Calculated properties

CdPt4Y in F-43m, #216 / r2SCAN / cell volume per atom: 18 Å3/atom
CuLaSiS4 in Ama2, #40 / r2SCAN / cell volume per atom: 21 Å3/atom
NaH2F3 in P21/m, #11 / PBE / cell volume per atom: 13 Å3/atom
MgCs2I4 in Fd-3m, #227 / r2SCAN / cell volume per atom: 54 Å3/atom
Mn2K2TeO6 in C2/m, #12 / r2SCAN+U / cell volume per atom: 15 Å3/atom
BeLi3RbO3 in Aem2, #39 / r2SCAN / cell volume per atom: 11 Å3/atom
Al2EuGe2 in P-3m1, #164 / r2SCAN / cell volume per atom: 22 Å3/atom; vs measured: volume = 22.51 Å³/atom (293 K, diffraction)
FeCoLaSrO6 in R-3, #148 / r2SCAN+U / cell volume per atom: 11 Å3/atom